Compound; Symmetry; Case; Functional; Remark; Volume per atom [Å³ per atom]; experiment
AgNaIn2Se4; I-42m, no. 121; -; PET-OMat-S (machine-learned potential); -; 30.1; -
Fe10SnPb; C2/m; -; PBEsol; -; 12.6; -
Zr4GaSi; I422, no. 97; P = 6 GPa; r2SCAN+SOC; -; 19.0; -
C6H6BIO2; P-1, no. 2; P = 1 GPa; rVV10; -; 10.9; C6H6BIO2 (P-1) at ambient pressure: volume 12.37 Å³/atom (193 K, diffraction)
Ba3Cu4Sb4; C2/m, no. 12; P = 8 GPa; PBEsol; -; 22.9; -
In3Ga3NP4As; P1; -0.75% biaxial strain in the (010) plane; PBEsol; -; 21.0; -
Ga3Al2P4As; R3m, no. 160; +1% isotropic strain within the (0001) plane; PBEsol; -; 21.0; -
Ni2Ti3O8; C2/m, no. 12; -; SevenNet-l3i5 (machine-learned potential); -; 10.9; -
layered LiCrO2; R-3m, no. 166; +0.8% uniaxial strain parallel to [0001]; PBEsol; not the ground state; 8.7; unstrained LiCrO2 (R-3m): volume 8.76 Å³/atom (diffraction)
Pb5CdSe6; P-3m1, no. 164; P = 2 GPa; GFN1-xTB (tight binding); -; 25.3; -
Sc4PAsBi2; Imma; C2/m order with 46% unlike pairs; r2SCAN; -; 23.2; -
C4H12Br6O4Ta2; P-1, no. 2; -1.5% isotropic strain within the (001) plane; HSE06+D3; -; 15.0; unstrained C4H12Br6O4Ta2 (P-1): volume 14.38 Å³/atom (100 K, diffraction)
Nb3Co4Ge4; Immm, no. 71; -; r2SCAN; -; 13.8; -
Sn2Pb2SeTe3; P3m1; -; r2SCAN+rVV10; -; 39.9; -
Nb2Fe3Co; P63/mmc, no. 194; -; PBEsol; -; 12.4; -
YSb; P4/mmm, no. 123; -; OFR2; -; 26.7; YSb (Fm-3m): volume 29.28 Å³/atom (diffraction)